Calculations on K2NiF4-type potassium tetrafluorocobaltate(II) (space group I4/mmm, tetragonal) with r2SCAN+U yield a FM stabilisation energy with both spin configurations on a common structure of -36.3 meV per magnetic atom, a change in ferromagnetic stabilization energy per 1% increase in volume of 1.07 meV per magnetic atom, a local moment size ratio m_FM/m_AFM of 1.01, a relative volume difference between parallel and antiparallel spin alignments (parallel minus antiparallel) of 0.30 %, an absolute change in E_AFM − E_FM at ΔV/V = +1% of 1.07 meV per magnetic atom and a magnitude of the critical volume strain for the energy crossover of the two magnetic orderings of 33.6 %. With r2SCAN+rVV10, we obtain for Au2Br6Re (space group C2/m, monoclinic) a total magnetic moment per atom of 0.00 μB/atom. With r2SCAN+rVV10, we obtain for C2MgN4Ni (space group Pnnm, orthorhombic) a density ρ of 3.31 g/cm³ and an energy of cohesion of 5.55 eV per atom. With LDA linear response, Monte Carlo, we obtain for Co3Fe2Y (space group P6/mmm, hexagonal) (transition: Curie) a Curie temperature from linear response of 1110 K. Calculations on F3LiPd (space group R3c, rhombohedral) with BEEF-vdW yield a total magnetic moment per atom of 0.00 μB/atom. Calculations on barium platinate (BaPtO3) (space group P6_3mc, hexagonal) with mBJ yield a calculated minimum direct gap minus fundamental gap with the modified Becke–Johnson potential of 0.03 eV. With r2SCAN meta-GGA, we obtain for Ru2HfIn (space group Fm-3m) a density ρ of 12.45 g/cm³, a formation energy with respect to competing phases of 42 meV/atom, an energy of cohesion of 5.85 eV per atom and a density of states at the Fermi level of 0.95 per eV per atom. With HSE06 hybrid DFT, we obtain for AlCdInTe4 (space group Pc, monoclinic) a calculated smallest direct gap of 2.15 eV. With r2SCAN meta-GGA, we obtain for AsFe2GeTi2 (space group Pmc2_1, orthorhombic) an average volume per atom of 14.2 A^3/atom. In the lab, RbCu2TaSe4 (Ama2) shows a volume of 26.66 Å³/atom (diffraction). With r2SCAN meta-GGA, we obtain for RbCu2TaSe4 (space group Ama2) an average volume per atom of 27.0 A^3/atom. Calculations on As2Ba4Mn2O9Ti3 (space group I4mm, tetragonal) with r2SCAN+rVV10 yield a density ρ of 5.78 g/cm³, a formation energy with respect to competing phases of 67 meV/atom, an energy of cohesion of 5.92 eV per atom and a density of states at the Fermi level of 0.07 per eV per atom. With r2SCAN+rVV10, we obtain for Ga2I3 (space group P2_1/c, monoclinic) a density ρ of 4.70 g/cm³ and an energy of cohesion of 2.52 eV per atom. With r2SCAN meta-GGA, we obtain for Sb4V5 (space group I4/m, tetragonal) a formation energy of -0.21 eV per atom. Calculations on CuRb2Sb (space group Cmcm, orthorhombic) with HSE06 hybrid DFT yield a calculated smallest direct gap of 1.91 eV and a calculated fundamental gap including spin–orbit effects of 1.86 eV. Calculations on HgRb2Se2 (space group Ibam, orthorhombic) with r2SCAN+rVV10 yield a density ρ of 5.05 g/cm³ and an energy of cohesion of 2.56 eV per atom. Calculations on FeRbTe2 (space group C2/c, monoclinic) with r2SCAN+rVV10 yield a calculated smallest direct gap of 0.95 eV.